Task: estimate the r2SCAN+rVV10 result for simple cubic arsenic.
Answer: volume 19.7 Å^3/atom
In experiments on As (R-3m), the volume is 21.52 Å³/atom (299 K, diffraction).

Q: What does GGA-PBEsol give for CuCdHgGaTe₄ [No. 82]?
A: The enthalpy of formation is -0.22 eV per atom.

Q: What does MS2 give for ordered V₂In₀.₅Al₀.₅C [No. 187]?
A: The D(E) averaged from about 0.2 eV below to about 0.2 eV above EF is 0.594 states/eV per atom.

Q: What does PBEsol+DMFT give for Co₂Pt₂Ni₃ [No. 166] (-3.6% uniaxial strain parallel to [11̄00])?
A: The maximum PM-phase persistent d-shell moment is 1.387 μ_B, the largest equal-time local magnetic moment of any d shell is 1.827 μ_B and the quasi-particle mass in units of the bare band mass is 2.997.

Q: What does PET-OMat-S (machine-learned potential) give for AuCu₄In₃ [No. 156]?
A: The frequency of the lowest Γ-point optical mode (negative values denote imaginary frequencies) is 25.06 1/cm.

Q: What does GGA-PBEsol give for SnSiGeO₆ [No. 1] ((010)-plane biaxial strain: +1.6%) (remark: doubtful)?
A: The hole conductivity effective mass (directional harmonic mean) is 4.596 mₑ.

Task: estimate the r2SCAN-L result for PdCoNi2Si8 [R-3m] (at 6 GPa).
Answer: D(E) averaged from about 0.4 eV below to about 0.4 eV above EF 0.222 states/eV per atom

Q: What does SCAN give for Ti2MoGa2 [P4/mbm]?
A: The D(E) averaged from about 0.2 eV below to about 0.2 eV above EF is 0.617 states/eV per atom.

Q: What does DFT-LDA give for RhGa₂O₆ [No. 58] (remark: doubtful: it includes the strain energy of another functional's geometry)?
A: The enthalpy of formation is -1.58 eV per atom.

Task: estimate the r2SCAN+D3(BJ) result for C₈H₁₂S₄ [No. 2].
Answer: computed bandgap energy 1.70 eV

Q: What does MEAM (force field) give for 15R-carborundum [No. 160] (+1.6% uniaxial strain parallel to [11̄00])?
A: The volume is 10.4 Å^3/atom.
In the lab, unstrained SiC (P3m1) shows a volume of 10.33 Å³/atom (diffraction).

Q: What does GGA-PBEsol give for FeS [P-6m2] (remark: not the ground state)?
A: The unit-cell edge length a is 3.154 angstrom, the unit cell dimension c is 2.954 angstrom, the calculated density is 5.735 g/cm³, the mean NN distance is 2.345 angstrom, the shortest Fe–neighbor distance in the first coordination shell is 2.345 angstrom and the distance from Fe to its farthest first-shell neighbor is 2.345 angstrom.
When FeS (phase not stated) is measured, the density is 4.6 g/cm³ (293 K).